Calculated properties

Formula	Symmetry	Theory	Volume per atom [Å^3/atom]	lab value
hauerite (MnS2)	Pa-3	DFT-r2SCAN	18.5	volume = 18.76 Å³/atom (diffraction)